Computed values

Within r2SCAN meta-GGA, NiB in Pnma is found to have a volume of 7.9 Å³/atom. Experiment gives NiB (Cmcm) a volume of 8.02 Å³/atom (diffraction).